Computed values

According to GAM, Zn4STe3 [R3m] (remark: doubtful: it includes the strain energy of another functional's geometry) has a formation enthalpy of -0.3 eV per atom.
At the TASK level, PbSrNa2Cl6 [R3] shows a calculated smallest direct gap of 6.044 eV.
According to DFT-r2SCAN, Na6OTe2 [Fm-3m] has a hole effective mass (harmonic mean over directions) of 1.570 m_e.
At the DFT (LDA) level, ErPtBi [F-43m] (on the lattice of ErPtSb) shows a net spin moment of 0.9 μB per atom.
In experiments on InGd2 (P63/mmc), the volume is 28.57 Å³/atom (diffraction). At the DFT-PBEsol level, InGd2 [P63/mmc] shows an average volume per atom of 28 Å³/atom.
According to DFT-r2SCAN, Ge4RuP4 [P1] ((001) in-plane biaxial strain of +3%) has a strain energy of 22.11 meV atom⁻¹ and an average in-plane stress (tensile positive) of 6.211 GPa.
At the DFT-r2SCAN level, Pd2B [C2/m] (constrained to the Ni2B lattice) shows a mean NN distance of 1.955 Å and an average distance from the Pd site to its first coordination shell of 2.368 Å.
At the DFT-PBEsol level, Al2Cu3Ni [P-3m1] shows a B_0 of 142 GPa.
At the PET-MAD-S 1.6 (machine-learned potential) level, CaAgGaTe3 [Cm] (remark: doubtful: the cell is unstable against strain in DFT) shows a G_Hill of 5.04 GPa, a polycrystalline Young's modulus (Hill) of 14.44 GPa, a ν (Hill average) of 0.432, an aggregate compressional wave velocity V_P of 2.974 km/s, a transverse elastic wave velocity in the polycrystal of 1.026 km/s and an elastic Debye temperature θ_D of 106.5 K.
At the DFT-r2SCAN level, SrSeO4 [I41/a] ((001) biaxial strain, ε_∥ = -2.25%, ε_⊥ = 0) shows a strain energy of 9.212 meV atom⁻¹ and an average in-plane stress (tensile positive) of -4.995 GPa.
According to DFT-PBEsol, RbFr2H3 [I4/mmm] ((100) biaxial strain, ε_∥ = -3%, ε_⊥ = 0) has a strain energy of 4.577 meV atom⁻¹ and an average in-plane stress (tensile positive) of -0.871 GPa.
At the DFT-HSE06 level, MoZnN2 [P63/mmc] ((10-10) in-plane biaxial strain of +0.75%) shows an average volume per atom of 10 Å³/atom.
At the DFT-r2SCAN level, ordered Sn0.125Si0.375Ge0.5 [P3m1] shows a formation enthalpy of 0.1 eV per atom.
According to DFT-PBEsol, In2Al4P3As3 [P3m1] (on the lattice of Ga2Al4P3As3) (remark: without LO-TO splitting) has a highest phonon wavenumber at q = 0 (without LO–TO splitting) of 485 cm⁻¹.
At the DFT-r2SCAN level, AlZnAgSc [F-43m] ((001) in-plane biaxial strain of +2%) shows a crystallographic density D_x of 5.944 g/cm³, a mean NN distance of 2.814 Å, a shortest Zn–neighbor distance in the first coordination shell of 2.814 Å, a distance from Zn to its farthest first-shell neighbor of 2.814 Å and an ε_⊥ (normal to the (001) plane) of -2.600 %.
At the DFT-r2SCAN level, AgGdTe2 [P-421m] shows a hole effective mass (harmonic mean over directions) of 0.439 m_e and a largest on-site spin moment of 6.778 μB.